Within HISS, ScZrTe (space group P4/nmm) is found to have an average DOS within approximately ±0.4 eV of the Fermi level of 0.469 states/eV per atom.
Within TM, the (1 0 0) ordered Mg₀.₂Cd₀.₈S₀.₆Te₀.₄ surface (space group I4̄m2) (6.5 Å thick) is found to have a computed direct band gap of 1.370 eV.
the (1 0 0) RuCu₅ surface (space group C2/m) (3.8 Å thick) was studied in r2SCAN meta-GGA, where its average nearest-neighbor distance equals 2.464 angstrom, its slab thickness d between the centres of the outermost atoms equals 2.446 angstrom and its shortest nearest-neighbor distance equals 2.446 angstrom.
Within DFT (PBEsol), the (1 0 1) CoPd₄Al₅ surface (space group P4/mmm) (8.7 Å thick) is found to have a magnetic moment per atom of 0.02 μB per atom.
Within r2SCAN meta-GGA, TaSn₂ (space group I4/mcm) is found to have a mean atomic volume of 22.3 Å³ per atom. In the lab, TaSn2 (Fddd) shows a volume of 22.04 Å³/atom (diffraction).
Ce3SnS8 (space group Pm-3m) was studied in DFT (PBEsol), where its average DOS within approximately ±0.4 eV of the Fermi level equals 0.672 states/eV per atom.
A (0001) film of Co2Si3 (about 9 Å thick, with Al for the outermost Si) was studied in DFT (PBEsol), where its average nearest-neighbor distance equals 2.288 angstrom, its thickness t measured between outermost atomic centres equals 8.085 angstrom and its nearest-neighbor distance between a substituted site and the rest of the film equals 2.431 angstrom.
A neutral Ga-site vacancy in ordered FeGa₀.₅Al₀.₅ (space group Fm3̄m) (vs. pure elements, 32 atoms/cell) was studied in r2SCAN meta-GGA (remark: doubtful), where its formation energy E_f equals -0.15 eV.
Within DFT-LDA, vacancy-ordered double perovskite rubidium hexachlorozirconate is found to have a computed direct band gap of 3.536 eV.
Nb₃MoWAl (space group Cm) was studied in DFT (PBEsol), where its mean atomic volume equals 16.5 Å³ per atom.
A neutral B-site vacancy in YZrB₄ (space group P6/mmm) (calculated in a cell of 24 atoms) was studied in r2SCAN meta-GGA, where its average DOS within approximately ±0.4 eV of the Fermi level equals 0.275 states/eV per atom.
Within DFT-LDA, the (1 0 0) Mg₂MnSe₃ surface (space group Imm2) (8.4 Å thick) (remark: not the ground state) is found to have a conduction band minimum below the vacuum level of 4.42 eV.